Task: estimate the r2SCAN result for ordered In<sub>0.5</sub>Al<sub>0.5</sub>P<sub>0.25</sub>As<sub>0.75</sub> (Cmmm, #65) (at 8 GPa).
Answer: lattice constant a 7.560 Å, lattice constant b 10.57 Å, lattice constant c 3.747 Å, density 5.983 g/cm³, mean distance to the nearest neighbour 2.627 Å and shortest distance from In to its first shell of neighbours 2.605 Å

Q: What does r²SCAN+rVV10+SOC give for tungstic oxide (WO<sub>3</sub>) (Pbcn, #60) ((001) in-plane biaxial strain of -3%, no out-of-plane cell relaxation)?
A: The mean in-plane stress, positive in tension is -5.422 GPa.

Task: estimate the LDA result for K2NiF4-type calcium orthogermanate ((001) in-plane biaxial strain of +1.5%, no out-of-plane cell relaxation).
Answer: hole mass (harmonic mean over directions) 1.207 m_e, energy relative to the unstrained cell 5.177 meV/atom and mean in-plane stress, positive in tension 5.041 GPa

Q: What does PBEsol give for NiSr<sub>3</sub>Sb<sub>2</sub>O<sub>9</sub> (P-3m1, #164)?
A: The volume is 12.6 Å³/atom.

Task: estimate the r²SCAN+rVV10 result for Sc<sub>2</sub>STe<sub>2</sub> (R-3m, #166).
Answer: volume 26.2 Å³/atom

Task: estimate the OFR2 result for copper aluminate spinel.
Answer: magnetic moment 0.14 μB/atom

Q: What does PBEsol+DMFT give for Ir<sub>2</sub>Nb<sub>3</sub>Zr<sub>3</sub> (Pmm2, #25) (keeping the Ti<sub>3</sub>Nb<sub>3</sub>Ir<sub>2</sub> lattice)?
A: The largest lasting moment of a d shell in the paramagnet is 0.078 μB, the largest instantaneous moment of a d shell is 1.724 μB and the mass enhancement of the quasiparticles is 1.042.

Task: estimate the GW (G₀W₀@HSE06) result for ordered In<sub>0.5</sub>Ga<sub>0.5</sub>N (R-3m, #166).
Answer: theoretical band gap 1.64 eV
Experimentally, In0.5Ga0.5N (alloy, wurtzite, P63mc) has a band gap of 1.75 eV (film, 295 K, optical absorption).

Q: What does r2SCAN give for Cu<sub>3</sub>BaO<sub>4</sub> (Cmmm, #65)?
A: The lattice constant a is 5.518 Å, the lattice constant b is 10.99 Å, the lattice constant c is 3.945 Å, the density is 5.440 g/cm³, the mean distance to the nearest neighbour is 2.032 Å and the shortest distance from Cu to its first shell of neighbours is 1.919 Å.
Experimentally, it has a = 5.5, b = 10.98 Å (X-ray diffraction, on the paper's own axes).

Task: estimate the PBEsol result for ScRuCuSn (F-43m).
Answer: volume 16.0 Å³/atom

Task: estimate the PBEsol result for PbCd<sub>3</sub>S<sub>3</sub>Se (P4/mmm, #123) (keeping the Cd<sub>3</sub>HgS<sub>3</sub>Se lattice).
Answer: density of states within about 0.2 eV of the Fermi level 0.142 states/eV per atom

Q: What does r2SCAN give for VRbBr<sub>6</sub> (F-43m, #216) (uniaxially strained by +4.5% along [001])?
A: The volume is 35.4 Å³/atom.

Task: estimate the rVV10 result for C<sub>5</sub>H<sub>5</sub>BO<sub>4</sub> (P2<sub>1</sub>/c, #14).
Answer: volume 9.5 Å³/atom
As measured, it has a volume of 10.04 Å³/atom (100 K, diffraction).

Q: What does HSE06 give for silver aluminium telluride (AgAlTe<sub>2</sub>) (Pna2<sub>1</sub>, #33)?
A: The formation energy is -0.50 eV/atom.

Task: estimate the HSE06 result for NiCu<sub>4</sub>Pt<sub>2</sub>Rh (I4/mmm, #139) (under biaxial strain of -0.5% in the (001) plane).
Answer: theoretical band gap 0.00 eV

Q: What does MVS give for Rh<sub>3</sub>Ti (Pm-3m, #221)?
A: The mean Fermi velocity is 4.009 10⁵ m/s.

Task: estimate the SevenNet-l3i5 (machine-learned potential) result for Al<sub>5</sub>Sb<sub>3</sub>Se<sub>3</sub> (Pmm2, #25) (uniaxially strained by +0.8% along [010]).
Answer: energy relative to the unstrained cell 0.299 meV/atom and uniaxial stress, positive in tension 0.406 GPa

Task: estimate the PBEsol result for Zn<sub>3</sub>Pt<sub>12</sub>Cr (P4/mmm, #123).
Answer: formation energy -0.31 eV/atom

Task: estimate the rSCAN result for AlRuCrHf (F-43m, #216) ((111) in-plane biaxial strain of +2.4%, no out-of-plane cell relaxation).
Answer: magnetic moment 0.75 μB/atom

Task: estimate the PET-OMat-S (machine-learned potential) result for alpha-molybdenum monoboride.
Answer: bulk modulus 295 GPa
As measured, MoB (I41/amd) has a bulk modulus of 311 GPa (powder, angle-dispersive X-ray diffraction in a diamond anvil cell).

Task: estimate the r2SCAN result for ordered NaPt<sub>2</sub>Se<sub>0.5</sub>S<sub>2.5</sub> (Cm, #8).
Answer: volume 20.9 Å³/atom

Q: What does r2SCAN give for Mo<sub>9</sub>Ta<sub>3</sub>W<sub>4</sub> (Pm-3m, #221) (under biaxial strain of +0.8% in the (110) plane)?
A: The density is 13.69 g/cm³, the mean distance to the nearest neighbour is 2.744 Å, the shortest distance from Mo to its first shell of neighbours is 2.735 Å, the longest distance from Mo to its first shell of neighbours is 2.794 Å and the strain normal to the (110) plane is -0.774 %.

Task: estimate the HSE03 result for GaYZnSe<sub>2</sub>Te<sub>2</sub> (C2, #5).
Answer: theoretical smallest direct gap 1.624 eV and hole mass (harmonic mean over directions) 0.468 m_e

Q: What does HSE06 give for Ga<sub>3</sub>Rh<sub>4</sub>Sc (R-3m, #166)?
A: The density of states within about 0.2 eV of the Fermi level is 0.197 states/eV per atom, the shear modulus (Hill average) is 89.19 GPa, the Young's modulus (Hill average) is 232.4 GPa, the elastic constant C11 is 312.0 GPa, the elastic constant C12 is 142.1 GPa and the elastic constant C13 is 131.3 GPa.

Q: What does PBEsol+SOC give for CuNiCo (P3m1, #156) (at 12 GPa)?
A: The magnetic moment is 0.67 μB/atom.

Task: estimate the HSE12s result for TiZnCu<sub>2</sub>S<sub>4</sub> (I-4, #82).
Answer: bulk modulus 73 GPa

Task: estimate the r2SCAN result for Sc2Ge2O7 (P43212).
Answer: formation energy -2.75 eV/atom

Q: What does WC give for CrVO<sub>2</sub> (R-3m, #166) (ferromagnetic alignment)?
A: The largest spin moment on one atom is 1.987 μB.

Task: estimate the BEEF-vdW result for Ba2RhPdSn4 (Amm2).
Answer: theoretical band gap 0.00 eV

Q: What does SevenNet-0 (machine-learned potential) give for Ga<sub>2</sub>HgRhSr (P4/mmm, #123) (remark: without LO-TO splitting)?
A: The highest zone-center phonon is 284 cm-1.

Task: estimate the r2SCAN result for Cu<sub>3</sub>SbTe<sub>4</sub> (C2/m, #12).
Answer: theoretical band gap 0.00 eV

Q: What does PBEsol+DMFT give for MoTiBa<sub>2</sub>O<sub>6</sub> (Fm-3m, #225)?
A: The largest lasting moment of a d shell in the paramagnet is 1.364 μB, the largest instantaneous moment of a d shell is 2.002 μB and the mass enhancement of the quasiparticles is 2.548.